Computed values

| Compound | Space group | Functional | Remark | Highest optical phonon frequency at Γ [1/cm] | experiment |
|---|---|---|---|---|---|
| monoclinic CaNb2O6 | No. 12 | BEEF-vdW | without LO-TO splitting | 836 | CaNb2O6 (Pbcn): highest zone-centre phonon = 904 cm⁻¹ (powder, FT-Raman at room temperature) |
| monoclinic Na2ZnSnSTe3 | No. 8 | DFT (r2SCAN) | without LO-TO splitting | 302 | - |